Computed values

* BaY2O4 in Pnma: hybrid DFT (HSE06) calculated minimum direct energy gap 4.85 eV, crystal density 5.81 g/cm^3, E_compound − E_competing phases -19 meV atom⁻¹
* Sn2P2S6 in R-3, no spin: HSE06+D3 calculated minimum direct energy gap 2.26 eV, crystal density 3.56 g/cm^3; vs experiment: Sn2P2S6 (monoclinic, Pc): density 3.574 g/cm³ (single crystal, calculated from X-ray cell)
* 8H-SiC in P63mc: hybrid DFT (HSE06) calculated minimum direct energy gap 3.85 eV; vs experiment: SiC (3C, F-43m): smallest direct gap 5.8 eV (X5v-X1c critical point transition, assigned with band calculation, reflectivity)
* InAlN2 in P3m1: hybrid DFT (HSE06) calculated minimum direct energy gap 2.11 eV, calculated E_gap with SO coupling 2.10 eV; vs experiment: Al0.5In0.5N (alloy, wurtzite, P63mc): optical gap 2.56 eV (film, sputtered on sapphire, degenerate n-type 10^20-10^21 cm-3, Burstein-Moss shifted)
* SrCuSeF in P4/nmm: hybrid DFT (HSE06) calculated minimum direct energy gap 2.50 eV; vs experiment: SrCuSeF (P4/nmm): optical gap 2.8 eV (at an unstated temperature, by optical transmission, on a film)
* CoSb3 skutterudite: hybrid DFT (HSE06) calculated minimum direct energy gap 0.79 eV, calculated E_gap with SO coupling 0.62 eV; vs experiment: band gap 0.03 eV (skutterudite, ultraviolet photoemission spectroscopy), band gap 0.23 eV (skutterudite)
* LaLuCu2W4O16 in P1: hybrid DFT (HSE06) calculated minimum direct energy gap 2.78 eV, calculated E_gap with SO coupling 2.68 eV, crystal density 7.60 g/cm^3, E_compound − E_competing phases 47 meV atom⁻¹
* Na2BrCl in R-3m: hybrid DFT (HSE06) calculated minimum direct energy gap 5.53 eV
* SrLa3MgAlO8 in Amm2: hybrid DFT (HSE06) calculated minimum direct energy gap 4.26 eV, calculated E_gap with SO coupling 4.16 eV
* BiCd2O2(AsO4) in Cmc21: hybrid DFT (HSE06) calculated minimum direct energy gap 3.73 eV
* SrCd2Cl6 in Pbcn: hybrid DFT (HSE06) calculated minimum direct energy gap 4.58 eV
* Zn2AlO2N in Pca21: hybrid DFT (HSE06) calculated minimum direct energy gap 3.06 eV
* Ga2AlSb3 in I-4m2: hybrid DFT (HSE06) calculated minimum direct energy gap 1.18 eV, calculated E_gap with SO coupling 0.95 eV
* Mg2Ge2As3P in C2: hybrid DFT (HSE06) calculated minimum direct energy gap 1.77 eV
* Ba2YPaO6 in Fm-3m: hybrid DFT (HSE06) calculated minimum direct energy gap 5.56 eV, calculated E_gap with SO coupling 5.22 eV
* Ba2PI in R-3m: hybrid DFT (HSE06) calculated minimum direct energy gap 1.98 eV, calculated E_gap with SO coupling 1.95 eV